[HSEsol] SnGeSb4Te8 [C2/m, monoclinic], 2D slab, 1 monolayer: calculated energy gap = 0.81 eV
[HSE06@PBE] 2H-AlAuO2(10-10) surface, slab thickness = 10.2 Å: calculated energy gap = 1.20 eV
[r2SCAN] TlKCl2 [P4/mmm, tetragonal]: calculated energy gap = 3.17 eV
[HSE06] CrSiTe3 (chromium silicon tritelluride) [R-3, rhombohedral]: calculated energy gap = 0.84 eV; vs expt.: band gap 0.4 eV (layered rhombohedral R-3, single crystal, 300 K, UV-visible absorption)